Simulation summary

Compound & Symmetry & Case & Method & Remark & Result & measured \\
\hline
ordered In0.75Ga0.25Sb0.25As0.75 & #6 & - & DFT-LDA & - & ΔHf -0.16 eV/atom & - \\
SbVS4 & #156 & - & vdW-DF-cx & - & total magnetic moment per atom 0.18 μB/atom & - \\
VMoS2Te2 & #187 & - & DFT (PBE) & doubtful: it includes the strain energy of another functional's geometry & ΔHf -0.47 eV/atom & - \\
Pb4SnSeTe4 & #99 & - & LAK & doubtful & density of states within about 0.2 eV of the Fermi energy 0.361 states/eV per atom & - \\
InGaO3 & R-3 & at 4 GPa & DFT (PBEsol) & - & a-axis length 5.213 angstrom; length of lattice vector c 13.99 angstrom; density 7.038 g/cc; mean NN distance 1.975 angstrom; shortest Ga nearest-neighbour distance 1.944 angstrom; distance from Ga to its farthest first-shell neighbor 2.059 angstrom & - \\
Ni6BSi2 & #189 & (0001)-plane biaxial strain: +0.5% & SevenNet-0 (machine-learned potential) & - & strain energy per atom 0.193 meV atom⁻¹; average in-plane stress (σxx + σyy)/2 (tensile > 0) 0.605 GPa & - \\
ordered InP0.5Sb0.5 & #156 & P3m1-type order, 38% pairs of dissimilar atoms & PBE+D3(BJ) & doubtful: it includes the strain energy of another functional's geometry & configurational energy relative to the ordered P3m1 structure containing 25% unlike pairs 1.995 meV atom⁻¹ & - \\
B5P2As2Sb & #119 & - & DFT (PBEsol) & - & softest optical mode frequency at q = 0 (negative if unstable) 116.7 cm⁻¹ & - \\
hcp Zn & P63/mmc & at 15 GPa & r2SCAN meta-GGA & - & density of states within about 0.2 eV of the Fermi energy 0.164 states/eV per atom; Fermi-surface average of vF 12.82 10⁵ m/s & - \\
ordered Ta0.5Nb0.5C & #187 & (0001)-plane biaxial strain: +0.8% & PET-OMat-S (machine-learned potential) & - & volume per atom 13.5 Å^3/atom & - \\
rutile-type RuO2 & - & - & DFT (PBEsol) & - & density of states within about 0.2 eV of the Fermi energy 0.563 states/eV per atom & - \\
KCoF3 & P4/mmm & at 6 GPa & r2SCAN meta-GGA & doubtful: the run may have ended in a false, metastable or unconverged electronic or spin state & a-axis length 3.942 angstrom; length of lattice vector c 3.979 angstrom & - \\
ordered AuGa0.5Al1.5 & #47 & - & PET-OMat-S (machine-learned potential) & - & shear modulus (VRH average) 21.52 GPa; Hill-averaged Young's modulus 59.28 GPa & - \\
ordered GeZr0.5Hf0.5O3 & #25 & - & r2SCAN meta-GGA & - & volume per atom 13.8 Å^3/atom & - \\
CuFe2F6 & #136 & - & PBE+U & - & volume per atom 12.4 Å^3/atom & - \\
zinc-blende ScN & F-43m & - & PET-OMAD-S (machine-learned potential) & - & K0 142 GPa & ScN (Fm-3m): bulk modulus = 221 GPa (powder, synchrotron XRD in a diamond anvil cell to 53.9 GPa) \\
ZrTiTaN3 & #156 & - & DFT (PBE) & - & density of states within about 0.2 eV of the Fermi energy 0.422 states/eV per atom & - \\
parascandolaite (KMgF3) & - & (110)-plane biaxial strain: +0.5% & SevenNet-l3i5+D3(BJ) (machine-learned potential) & - & softest optical mode frequency at q = 0 (negative if unstable) 145.0 cm⁻¹ & - \\
W3Ta & #10 & - & DFT (PBE) & - & K0 278 GPa & - \\
TiTaO4 & #115 & at the lattice parameters of YTaO4 & DFT (PBE) & - & total magnetic moment per atom 0.15 μB/atom & - \\
PbZnTe2 & R-3m & at 4 GPa & r2SCAN meta-GGA & - & theoretical Eg 0.00 eV & - \\
ScAl2N3 & P63mc & on the lattice of GaAl2N3 & AM05 & - & theoretical Eg^dir 3.152 eV & - \\
NaTi2CAs & #99 & - & MACE-MPA-0 (machine-learned potential) & - & c44 2.94 GPa & - \\
Ni2In3V3O14 & #157 & - & r2SCAN meta-GGA & - & total magnetic moment per atom 0.00 μB/atom & - \\
GeSi5C2 & R3m & - & r2SCAN meta-GGA & - & density of states within about 0.2 eV of the Fermi energy 0.223 states/eV per atom & - \\
cubic LaAlO3 & Pm-3m & +0.75% biaxial strain in the (001) plane & HSE06@PBE & - & theoretical Eg^dir 5.231 eV & unstrained LaAlO3 (R-3c): band gap = 5.6 eV (single crystal, optical measurement) \\
ordered Ge0.5Si0.5O2 & #65 & - & HSE06 hybrid DFT & - & theoretical Eg 5.12 eV & - \\
NaAgClBr & #160 & (0001)-plane biaxial strain: +3% & DFT (PBEsol) & - & volume per atom 23.2 Å^3/atom & - \\
SnWO5 & Pmc21 & - & DFT (PBEsol) & - & theoretical Eg 1.97 eV & - \\
HfSeTe & - & 2D sheet, isotropic in-plane strain of +2.4% & RPBE & - & conduction band minimum below the vacuum level 4.50 eV & - \\
Sn2CO2 & - & sheet, +1.5% biaxial strain in its plane & WC & without LO-TO splitting & highest Γ-point phonon frequency 664 cm⁻¹ & - \\
CuPt-ordered In0.5Ga0.5Sb & - & - & r2SCAN meta-GGA & - & density of states within about 0.2 eV of the Fermi energy 0.009 states/eV per atom & - \\